First-principles data

As measured, unstrained LiC12 (P6/mmm) has a band gap of 0 eV (a metal, no gap). Calculations on LiC12 (P6/mmm) (+1.2% uniaxial strain along [1-100]) with vdW-DF-C09 yield a calculated VBM–CBM gap of 0.00 eV.
When MgZnO2 (alloy, P63mc) is measured, the band gap is 4.5 eV (film). With DFT-LDA, we obtain for MgZnO$_2$ (P4/mmm) (uniaxial strain ε = -3% along [100]) a calculated VBM–CBM gap of 1.71 eV.
With HSE, we obtain for Ga$_2$Al$_4$NP$_5$ (P3m1) a calculated VBM–CBM gap of 0.64 eV.
With HSE06@PBE, we obtain for ReNCl4 (I4) (+1.6% uniaxial strain along [001]) a calculated VBM–CBM gap of 2.07 eV.
With DFT-LDA, we obtain for BaZn2PAs (P3m1) a calculated VBM–CBM gap of 0.31 eV.
Experimentally, Sr2CaMoO6 (P21/c) at ambient pressure has an optical gap of 2.7 eV (at room temperature, from the onset of optical absorption). Calculations on Sr$_2$CaMoO$_6$ (Fm$\bar{3}$m) (at 6 GPa) with GGA-PBEsol yield a calculated VBM–CBM gap of 2.12 eV.
With GGA-PBEsol, we obtain for TaW$_4$ (C2/m) (+2.4% biaxial strain parallel to (001), zero out-of-plane strain) a calculated VBM–CBM gap of 0.00 eV.
With RPBE, we obtain for Hf$_3$Zr$_4$Sn (Pmm2) (uniaxial strain ε = +3% along [001]) a calculated VBM–CBM gap of 0.00 eV.
In experiments on CaRh2 (Fd-3m) at ambient pressure, the band gap is 0 eV (a metal, no gap). With GGA-PBEsol, we obtain for CaRh$_2$ (Fd$\bar{3}$m) (at 2.5 GPa) a calculated VBM–CBM gap of 0.00 eV.
Calculations on Pb$_3$HfTi$_2$O$_9$ (Cmmm) (at 6 GPa) with BLYP yield a calculated VBM–CBM gap of 2.19 eV.
Calculations on YNb$_3$C$_3$ (P$\bar{6}$m2) (-1.5% equibiaxial strain in (0001)) with WC yield a calculated VBM–CBM gap of 0.00 eV.
Calculations on CsRbCl8 (Pc) (+0.75% biaxial strain in the (100) plane) with HSE06@PBE yield a calculated VBM–CBM gap of 3.86 eV.
Calculations on beryllium bromide (Ibam) with DFT-LDA yield a calculated VBM–CBM gap of 4.95 eV.
In experiments on SiC (phase not stated), the band gap is 3.23 eV (one of several polytypes). Calculations on silicon carbide (Amm2) with r²SCAN yield a calculated VBM–CBM gap of 0.00 eV.
With GGA-PBEsol, we obtain for a 2D sheet of Ti$_3$SeS$_5$ (fixed Hf$_3$SeS$_5$ cell) a calculated VBM–CBM gap of 0.45 eV.
With r²SCAN, we obtain for Zr$_3$Si$_3$N$_8$ (P$\bar{6}$) a calculated VBM–CBM gap of 2.52 eV.
Calculations on Ga2SeS (P-6m2) (P-6m2 order with 0% unlike pairs) with r²SCAN yield a calculated VBM–CBM gap of 1.54 eV.
In experiments on BaS (Fm-3m), the band gap is 4.0 eV. With rSCAN, we obtain for rock-salt barium sulphide a calculated VBM–CBM gap of 2.48 eV.
Calculations on a 2D sheet of antimony oxybromide (fixed VOBr cell) with HSE yield a calculated VBM–CBM gap of 1.71 eV.
With HSE06@PBE, we obtain for NaNbS2 (P63/mmc) (+3% biaxial strain in the (11-20) plane) a calculated VBM–CBM gap of 0.88 eV.
Experimentally, Si0.5Ge0.5 (alloy, amorphous) has an optical gap of 1.45 eV (film, hydrogenated a-Si,Ge:H, about 50 at.% Ge, glow discharge, Tauc plot). With GFN1-xTB (tight binding), we obtain for SiGe (P-3m1) (+1.6% biaxial strain in the (11-20) plane) a calculated VBM–CBM gap of 0.00 eV.
With r²SCAN, we obtain for Au$_3$Ag$_2$In$_2$Sn$_3$ (Pm) (at 6 GPa) a calculated VBM–CBM gap of 0.00 eV.
With r2SCAN+rVV10, we obtain for FeNi$_2$Pt (Pmmm) a calculated VBM–CBM gap of 0.00 eV.
Experimentally, In0.5Ga0.5N (alloy, wurtzite, P63mc) has a band gap of 1.75 eV (film, 295 K, optical absorption). Calculations on InGaN2 (P3m1) (-3% biaxial strain in the (11-20) plane) with GGA-PBEsol (remark: doubtful: the gap is so narrow that the bands may be crossed or inverted) yield a calculated VBM–CBM gap of 0.14 eV.